Calculated properties

## C₈H₁₈Cl₃FeN₂O₆ (space group C2)
r²SCAN+U+rVV10 results
magnetisation: 0.16 T

## Ni2Pt6Ga (space group C2/m)
r2SCAN meta-GGA results
magnetisation: 0.24 T
spin polarisation at Fermi level: -26 %

## Ba₈PtP₂ (space group C2/m)
r2SCAN meta-GGA results
magnetisation: 0.044 T
spin polarisation at Fermi level: 47 %

## K₃Ag₂MnCl₈ (space group P3̄m1)
r²SCAN+U+rVV10 results
magnetisation: 0.12 T
spin polarisation at Fermi level: 100 %

## MnPd14Bi (space group P4/mmm)
r2SCAN meta-GGA results
magnetisation: 0.29 T
spin polarisation at Fermi level: -22 %

## Sc₂Co₂In (space group Cmmm)
r2SCAN meta-GGA results
magnetisation: 0.24 T
spin polarisation at Fermi level: 3 %

## Mn₃Pd₁₂Bi (space group P4/mmm)
r2SCAN meta-GGA results
magnetisation: 0.70 T
spin polarisation at Fermi level: -41 %

## ZnTi₂(PO₄)₃ (space group R3̄c)
r²SCAN+U results
magnetisation: 0.053 T

## Rb₆PaO₆ (space group R3̄)
r2SCAN meta-GGA results
magnetisation: 0.041 T
spin polarisation at Fermi level: -100 %

## Rb₂KPa₃S₈ (space group R3m)
r²SCAN+rVV10 results
magnetisation: 0.051 T
spin polarisation at Fermi level: 100 %

## Fe₂PdPt₆ (space group C2/m)
r2SCAN meta-GGA results
magnetisation: 0.78 T
spin polarisation at Fermi level: -30 %

## CrAsSe₄ (space group C2/m)
r²SCAN+rVV10 results
magnetisation: 0.20 T
spin polarisation at Fermi level: 20 %

## copper(II) fluorosulfate (space group P1̄)
r²SCAN+U+rVV10 results
magnetisation: 0.083 T

## Ce₅Si₃ (space group I4/mcm)
r2SCAN meta-GGA results
magnetisation: 0.40 T
spin polarisation at Fermi level: 25 %

## MnPtSi (space group Pnma)
r2SCAN meta-GGA results
magnetisation: 0.94 T
spin polarisation at Fermi level: 0.0 %
measured: saturation moment per atom = 1 μB (orthorhombic TiNiSi-type, in a saturating field, 2 K, pulsed-field magnetisation up to 600 kOe)

## Mn₈O₁₃F₃ (space group P1)
r²SCAN+U results
magnetisation: 1.33 T
spin polarisation at Fermi level: 100 %

## CuMnAm₂O₆ (space group P2₁/c)
r²SCAN+U results
magnetisation: 1.42 T
spin polarisation at Fermi level: 100 %

## YZr2Zn (space group P4mm)
r2SCAN meta-GGA results
magnetisation: 0.071 T
spin polarisation at Fermi level: 11 %

## Ca8Zn2In (space group Imm2)
r2SCAN meta-GGA results
magnetisation: 0.033 T
spin polarisation at Fermi level: -63 %

## Eu(SO4)Cl (space group P21/c)
r2SCAN meta-GGA results
magnetisation: 0.66 T
spin polarisation at Fermi level: 99 %

## K2EuMgSb2 (space group Pmc21)
r²SCAN+rVV10 results
magnetisation: 0.42 T

## La₁₀Ge₃Sb₃ (space group P6̄2m)
r2SCAN meta-GGA results
magnetisation: 0.15 T
spin polarisation at Fermi level: -24 %

## CsMgMoCl₆ (space group P312)
r²SCAN+U+rVV10 results
magnetisation: 0.13 T

## U₃MnSb₅ (space group P6₃/mcm)
r2SCAN meta-GGA results
magnetisation: 0.60 T
spin polarisation at Fermi level: 62 %

## V₃O₅F (space group P2/m)
r²SCAN+U results
magnetisation: 0.51 T

## CsRbNpS₃ (space group C2/c)
r²SCAN+rVV10 results
magnetisation: 0.16 T

## Ba₅GaRh₂O₁₁ (space group Pnma)
r2SCAN meta-GGA results
magnetisation: 0.11 T

## C₃₀H₁₆Cl₂CuN₄O₄ (space group P1̄)
r²SCAN+rVV10 results
magnetisation: 0.020 T

## MnCoRuSb (space group F4̄3m)
r2SCAN meta-GGA results
magnetisation: 1.02 T
spin polarisation at Fermi level: 87 %

## K2Li2NpS4 (space group C2/m)
r2SCAN meta-GGA results
magnetisation: 0.17 T

## C16H18CuO10 (space group P-1)
r²SCAN+rVV10 results
magnetisation: 0.029 T

## Ba₃Pt₂ (space group R3̄c)
r2SCAN meta-GGA results
magnetisation: 0.011 T
spin polarisation at Fermi level: -34 %